Computed values

Task: estimate the PET-OMAD-S (machine-learned potential) result for SnGe (C2/m) (+1.5% biaxial strain in the (001) plane) (remark: without LO-TO splitting).
Answer: top zone-centre optical mode 155 cm-1

Q: What does LDA give for a sheet of ZrS2 (zirconium(IV) sulfide) (uniaxial ε = +1.5% along the shortest lattice translation) (remark: without LO-TO splitting)?
A: The top zone-centre optical mode is 346 cm-1.

Task: estimate the PET-OMAD-S (machine-learned potential) result for AlGaNP (P3m1, #156) (under biaxial strain of -3% in the (10-10) plane, other dimensions fixed) (remark: without LO-TO splitting).
Answer: top zone-centre optical mode 711 cm-1

Task: estimate the MACE-MPA-0 (machine-learned potential) result for 9R-BaGeO3 (R-3m) (remark: without LO-TO splitting).
Answer: top zone-centre optical mode 638 cm-1

Task: estimate the LDA result for ordered Si0.5Ge0.5 (P-6m2, #187) (-1.5% biaxial strain parallel to (10-10)) (remark: without LO-TO splitting).
Answer: top zone-centre optical mode 485 cm-1
Experimentally, Si0.5Ge0.5 (diamond-type random alloy, Fd-3m) has a highest zone-centre phonon of 490 cm⁻¹ (film, 300 K, Raman scattering).

Q: What does LDA give for MoAsBr (R3m, #160) (at 1 GPa) (remark: without LO-TO splitting)?
A: The top zone-centre optical mode is 313 cm-1.

Task: estimate the PBE+D3(BJ) result for ordered W0.25Mo0.75S2 (P-6m2, #187) (-1% biaxial strain parallel to (0001)) (remark: without LO-TO splitting).
Answer: top zone-centre optical mode 473 cm-1

Task: estimate the MACE-MPA-0 (machine-learned potential) result for CoFePdNi5 (P4/mmm) (remark: without LO-TO splitting).
Answer: top zone-centre optical mode 251 cm-1

Q: What does PBEsol give for Na6PBi (P-6m2, #187) (remark: without LO-TO splitting)?
A: The top zone-centre optical mode is 215 cm-1.

Q: What does PBEsol give for rock-salt NbC (Fm-3m) (remark: without LO-TO splitting)?
A: The top zone-centre optical mode is 543 cm-1.
In experiments on it, the zone-centre TO phonon is 17 THz (zone-centre optical mode, TO and LO not distinguished).

Task: estimate the PET-OMat-S (machine-learned potential) result for B2 FeCo (remark: without LO-TO splitting).
Answer: top zone-centre optical mode 239 cm-1

Q: What does vdW-DF2 give for ZnLi3 (Fm-3m, #225) (remark: without LO-TO splitting)?
A: The top zone-centre optical mode is 379 cm-1.

Task: estimate the MACE-MPA-0 (machine-learned potential) result for ordered Ba0.5Sr0.5Hf0.5Ti0.5O3 (F-43m, #216) (remark: without LO-TO splitting).
Answer: top zone-centre optical mode 780 cm-1

Q: What does PBEsol give for ordered Hf0.25Zr0.75O2 (P-42m, #111) (remark: without LO-TO splitting)?
A: The top zone-centre optical mode is 707 cm-1.

Q: What does CHGNet 0.3.0 (machine-learned potential) give for InAs (indium(III) arsenide) (Pa-3, #205) (remark: without LO-TO splitting)?
A: The top zone-centre optical mode is 156 cm-1.
When InAs (F-43m) is measured, the highest zone-centre phonon is 216.3 cm⁻¹ (Raman line scan).

Task: estimate the r²SCAN result for ordered Sn0.125Si0.875C (P3m1, #156) (remark: without LO-TO splitting).
Answer: top zone-centre optical mode 961 cm-1